rVV10 predicts that monoclinic SbSBr in C2/m (under an applied pressure of 8 GPa) has a lowest zone-center optical phonon frequency (negative if imaginary) of 54.37 1/cm.

LDA predicts that tetragonal TiSi in P4/mmm (constrained to the TiAl lattice) has a lowest zone-center optical phonon frequency (negative if imaginary) of 166.0 1/cm.

r2SCAN+D3(BJ) gives rhombohedral ScSb3SeTe5 in R3m a lowest zone-center optical phonon frequency (negative if imaginary) of 17.65 1/cm.

r2SCAN+D3(BJ) predicts that hexagonal WNbS4 in P-6m2 has a lowest zone-center optical phonon frequency (negative if imaginary) of 25.97 1/cm.

HSE gives cubic LiMgPtAs in F-43m a lowest zone-center optical phonon frequency (negative if imaginary) of 18.69 1/cm.

GGA-PBEsol gives CaMg2Ga2N4 in Cm (on the lattice of CaMg2Al2N4) a lowest zone-center optical phonon frequency (negative if imaginary) of 109.9 1/cm, a mean high-frequency relative permittivity of 5.945 and a n_avg (long-wavelength limit, mean over directions) of 2.438.

PET-MAD-S 1.6 (machine-learned potential) predicts that Rb5ClI4 in Immm has a lowest zone-center optical phonon frequency (negative if imaginary) of 19.03 1/cm.

vdW-DF-cx predicts that orthorhombic Na4AuBr3 in Cmmm has a lowest zone-center optical phonon frequency (negative if imaginary) of 30.59 1/cm.

r²SCAN predicts that cubic Mg4LaY in F-43m ((110)-plane biaxial strain: -4.5%) has a lowest zone-center optical phonon frequency (negative if imaginary) of 71.98 1/cm.

r2SCAN+rVV10 predicts that ZrHf2SSe5 in P3m1 (-1% uniaxial strain along [11-20]) has a lowest zone-center optical phonon frequency (negative if imaginary) of 18.00 1/cm.

MACE-MPA-0 (machine-learned potential) gives rhombohedral Ge3Sn3C2 in R3m a lowest zone-center optical phonon frequency (negative if imaginary) of 27.54 1/cm.

In experiments on BaO2 (I4/mmm), the refractive index is 1.775 (at 589 nm, middle principal value). GGA-PBEsol predicts that orthorhombic BaO2 in Immm has a lowest zone-center optical phonon frequency (negative if imaginary) of 89.10 1/cm, a mean high-frequency relative permittivity of 3.536 and a n_avg (long-wavelength limit, mean over directions) of 1.880.

r2SCAN+D3(BJ) predicts that BiGa3S2Te4 in R3m has a lowest zone-center optical phonon frequency (negative if imaginary) of -77.72 1/cm.

PET-OMat-S (machine-learned potential) gives NiAg2Sn2 in P-6m2 a lowest zone-center optical phonon frequency (negative if imaginary) of 70.00 1/cm.

GGA-PBEsol predicts that trigonal TaTiC in P31m has a lowest zone-center optical phonon frequency (negative if imaginary) of 120.5 1/cm, a basal-plane resistivity due to electron-phonon scattering at 300 K of 97.16 micro-ohm cm, a phonon-limited resistivity along the c axis at 300 K of 85.49 micro-ohm cm, a total EPC strength λ of 0.465 and a mean free path le of conduction electrons at 300 K of 2.861 nm.

HSEsol+SOC predicts that orthorhombic ZnP2 in Pna2_1 has a lowest zone-center optical phonon frequency (negative if imaginary) of 87.69 1/cm.

GGA-PBEsol gives monoclinic Cu2HgGeTe2SSe in Cm a lowest zone-center optical phonon frequency (negative if imaginary) of 30.05 1/cm.

GGA-PBEsol predicts that double perovskite Ba2InSbO6 has a lowest zone-center optical phonon frequency (negative if imaginary) of -65.86 1/cm.

In experiments on unstrained GeO2 (P42/mnm), the electronic permittivity is 4.1 (in the basal plane). In experiments on unstrained GeO2 (crystalline, 4-coordinated Ge, P3121), the refractive index is 1.708 (at 589 nm, mean over crystal directions if anisotropic). r²SCAN gives α-PbO2-type GeO2 ((001)-plane biaxial strain: +0.75%) a lowest zone-center optical phonon frequency (negative if imaginary) of 195.5 1/cm, a mean high-frequency relative permittivity of 4.140 and a n_avg (long-wavelength limit, mean over directions) of 2.035.

GGA-PBEsol predicts that monoclinic B4N2AsP in Pm (under an applied pressure of 3 GPa) has a lowest zone-center optical phonon frequency (negative if imaginary) of 158.2 1/cm.

GGA-PBEsol gives CaS2 in Immm a lowest zone-center optical phonon frequency (negative if imaginary) of 120.5 1/cm.

MACE-MPA-0 (machine-learned potential) gives TbMn2B2 in I4/mmm (remark: not the ground state) a lowest zone-center optical phonon frequency (negative if imaginary) of 135.7 1/cm.

GGA-PBEsol gives tetragonal FrScO2 in I-42d a lowest zone-center optical phonon frequency (negative if imaginary) of 37.49 1/cm, a mean high-frequency relative permittivity of 3.770, a n_avg (long-wavelength limit, mean over directions) of 1.942 and a ne − no of -0.028.

AM05 gives cubic VCu3 in Fm-3m a lowest zone-center optical phonon frequency (negative if imaginary) of 183.5 1/cm.